Simulation summary

Co₂AgCu [P2/m, no. 10], +2.25% isotropic strain within the (001) plane; PET-OMat-S (machine-learned potential); volume per atom: 13.3 Å^3/atom
Cd3SeTe2 [P-3m1]; PET-MAD-S 1.6 (machine-learned potential); volume per atom: 26.4 Å^3/atom
InAlSb2 [P3m1], +1% uniaxial strain along [11-20]; PBEsol; volume per atom: 32.0 Å^3/atom
Nb8C3N5 [Pmmm], +1% biaxial strain in the (001) plane; PET-MAD-S 1.6 (machine-learned potential); volume per atom: 11.2 Å^3/atom
ordered Hf₀.₂₅Zr₀.₇₅O₂ [Amm2, no. 38], +1.5% isotropic strain within the (001) plane; PBE; volume per atom: 11.7 Å^3/atom
ScB₂N₃ [C2/m, no. 12]; rVV10; volume per atom: 9.1 Å^3/atom
SmLaSb2Te2 [P4mm]; MACE-MPA-0 (machine-learned potential); volume per atom: 30.6 Å^3/atom
M-YTaO₄ [C2/c, no. 15]; MACE-MPA-0+D3(BJ) (machine-learned potential); volume per atom: 12.4 Å^3/atom; vs experiment: YTaO4 (P2/c): volume 12.21 Å³/atom (diffraction)
Zn₃GeO₄ [Cm, no. 8], under 4 GPa; PBEsol; volume per atom: 12.2 Å^3/atom
SbGaNAs [P3m1, no. 156]; PET-OMat-S (machine-learned potential); volume per atom: 20.9 Å^3/atom
ordered Ge₀.₂₅Si₀.₇₅O₂ [Immm, no. 71]; PBE; volume per atom: 8.5 Å^3/atom
PtNi₃GeSi₃ [Pm, no. 6], -0.8% isotropic strain within the (001) plane; PBE; volume per atom: 13.4 Å^3/atom
NiPS₃ [C2/m, no. 12], uniaxially strained by +0.5% along [100]; PBE+D3(BJ); volume per atom: 17.7 Å^3/atom
SrCaZrMoO6 [Pmmm]; CHGNet 0.3.0 (machine-learned potential); volume per atom: 14.0 Å^3/atom
Co2PtPd [Cmmm], spins ferromagnetic; PBE; volume per atom: 13.4 Å^3/atom
EuReC₄ [Pbam, no. 55]; PBE+U; volume per atom: 11.1 Å^3/atom
CuFeSeTe [Pmm2, no. 25], +1.6% isotropic strain within the (001) plane; rev-vdW-DF2; volume per atom: 21.9 Å^3/atom
Ni₃Sn₂Bi₂ [C2/m, no. 12], +1.5% isotropic strain within the (001) plane; PBEsol; volume per atom: 19.2 Å^3/atom
ordered Nb₀.₅Ta₀.₅Mo [Fm3̄m, no. 225], -2% isotropic strain within the (001) plane; PBEsol; volume per atom: 15.9 Å^3/atom
Ge2In2STe4 [Cm]; PET-OMAD-S (machine-learned potential); volume per atom: 27.1 Å^3/atom
Cr3FeSi4 [R3]; PBE; volume per atom: 11.9 Å^3/atom
CrB-type VB; PET-OMat-S (machine-learned potential); volume per atom: 9.1 Å^3/atom; vs experiment: volume 9.16 Å³/atom (295 K, diffraction)
Fe₃Rh₂Ge [Fd3̄m, no. 227]; PBE; volume per atom: 14.4 Å^3/atom
ScSb₃Se₃Te₃ [Cm, no. 8]; PBE+D3(BJ); volume per atom: 28.3 Å^3/atom